First-principles data

1. Ti4PdPt3Ge4 in P-43m, neutral Pd-on-Ge antisite, 24-atom cell: r2SCAN meta-GGA mean radial shift ⟨Δr⟩ of the defect's first neighbours (negative if inward) 0.093 angstrom, displacement d_max of the most displaced host atom 0.096 angstrom
2. W2MoCrN4 in Cm, point defect V(N)^{×} (next to 3 Cr and 3 W), 24-atom cell, from the pure elements: DFT (PBEsol) (remark: doubtful) defect formation energy 0.98 eV
3. Mg2H2O3 in P-3m1: PBEsol+D3 calculated smallest direct gap 3.980 eV
4. ScInN2 in P4/mmm, (110) surface, 6.8 Å film: rSCAN E_vac − E_CBM 3.74 eV
5. Sb4S3Se3 in Pmc21, two-dimensional structure, 1 layer: PBE+D3(BJ) cleaving energy 0.62 J/m2
6. SiP2 in Pbam, two-dimensional structure, 2 layers: vdW-DF2 E_vac − E_CBM 4.07 eV
7. 2H-SiC in P63mc, point defect C(Si)^{×}, 36-atom cell, Si-rich: DFT (PBEsol) (remark: doubtful: it includes the strain energy of another functional's geometry) defect formation energy 4.33 eV
8. SnGe2Te3 in Cm, (010) surface, 4.3 Å film: r2SCAN meta-GGA calculated smallest direct gap 0.812 eV
9. TaNiAl2 in I-4m2, (100) surface, 7.6 Å film: vdW-DF2 (remark: doubtful: it includes the strain energy of another functional's geometry) surface energy per unit area 1.58 J/m2
10. wurtzite CdTe in P63mc, (10-10) surface, 4.0 Å film: DFT (PBEsol) calculated smallest direct gap 1.752 eV; vs expt.: CdTe (P63mc): band gap 1.47 eV (film, UV-Vis absorption)
11. TaV in Cmmm: SCAN density of states within about 0.2 eV of the Fermi energy 1.688 states/eV per atom, Fermi velocity averaged over the Fermi surface 4.043 10⁵ m/s
12. Ga2AlAsN2 in Pm: HSE06 hybrid DFT (remark: doubtful: the cells may differ in a second way, such as a distortion that only some of them made, so their differences needn't come from the stated change) calculated bandgap 0.00 eV